PBE+U gives FeZnCuF6 [P42nm] an a-axis length of 4.723 Å and a c-axis lattice parameter of 9.861 Å.
r2SCAN+rVV10 predicts that SnHfO3 [R-3] (-1.5% biaxial strain in the (0001) plane) has an a-axis length of 5.284 Å, a c-axis lattice parameter of 20.56 Å, a crystal density of 6.916 g/cm³, a mean distance to the closest neighbouring atom of 2.075 Å, a smallest first-neighbour distance of tin of 2.141 Å and a longest Sn bond length in the first coordination shell of 2.141 Å.
PBEsol gives NiAs2O6 [P-31m] an a-axis length of 4.801 Å, a c-axis lattice parameter of 4.387 Å, a crystal density of 5.774 g/cm³ and a mean distance to the closest neighbouring atom of 1.875 Å. When it is measured, a = 4.758, c = 4.435 Å (neutron powder diffraction).
PBEsol predicts that AlGaInAs3 [P3m1] has an a-axis length of 4.106 Å, a c-axis lattice parameter of 10.09 Å, a crystal density of 4.917 g/cm³ and a mean distance to the closest neighbouring atom of 2.481 Å.
r2SCAN gives Pt2Ge3 [Pnma] (uniaxial strain ∥ [001]: +0.8%) an a-axis length of 16.35 Å, a cell length b of 3.452 Å, a c-axis lattice parameter of 6.255 Å, a crystal density of 11.44 g/cm³, a mean distance to the closest neighbouring atom of 2.505 Å and a smallest first-neighbour distance of germanium of 2.495 Å.
PBEsol gives TlYBr4 [Cmmm] an a-axis length of 10.21 Å, a cell length b of 10.46 Å, a c-axis lattice parameter of 4.224 Å, a crystal density of 4.513 g/cm³, a mean distance to the closest neighbouring atom of 2.832 Å and a smallest first-neighbour distance of bromine of 2.719 Å.
r2SCAN predicts that Ba3Zr2SnO9 [Cmmm] (at 10 GPa) has an a-axis length of 5.800 Å, a cell length b of 17.40 Å, a c-axis lattice parameter of 4.119 Å, a crystal density of 6.849 g/cm³, a mean distance to the closest neighbouring atom of 2.214 Å and a mean distance d_avg of the 6 nearest atoms from the Zr site of 2.061 Å.
PBE gives ordered In0.5Al0.5N [P3m1] (uniaxial strain ∥ [0001]: +3%) an a-axis length of 3.315 Å, a c-axis lattice parameter of 5.665 Å, a crystal density of 5.231 g/cm³, a mean distance to the closest neighbouring atom of 1.983 Å, a smallest first-neighbour distance of indium of 2.129 Å and a longest In bond length in the first coordination shell of 2.244 Å.
PBE predicts that ordered Hg0.5Zn0.5Se [P3m1] has an a-axis length of 4.230 Å, a c-axis lattice parameter of 34.97 Å, a crystal density of 6.494 g/cm³, a mean distance to the closest neighbouring atom of 2.565 Å, a smallest first-neighbour distance of mercury of 2.668 Å and a longest Hg bond length in the first coordination shell of 2.685 Å.
r2SCAN predicts that Ti3WSi3Ge [Pm] has an a-axis length of 4.893 Å, a cell length b of 3.018 Å, a c-axis lattice parameter of 8.146 Å, a crystal density of 6.686 g/cm³, a mean distance to the closest neighbouring atom of 2.616 Å and a ∠(a, c) of the conventional cell of 90.16 degrees.
PBEsol predicts that GaIn2P3 [Imm2] has an a-axis length of 4.042 Å, a cell length b of 12.15 Å, a c-axis lattice parameter of 5.743 Å, a crystal density of 4.620 g/cm³ and a mean distance to the closest neighbouring atom of 2.420 Å.
PBE gives barium manganese arsenide [I4/mmm] (ferromagnetic order) an a-axis length of 3.898 Å, a c-axis lattice parameter of 13.48 Å, a crystal density of 6.435 g/cm³ and a mean distance to the closest neighbouring atom of 2.607 Å. Experimentally, BaMn2As2 (ThCr2Si2-type tetragonal, I4/mmm) has a = 4.163, c = 13.448 Å (powder X-ray diffraction).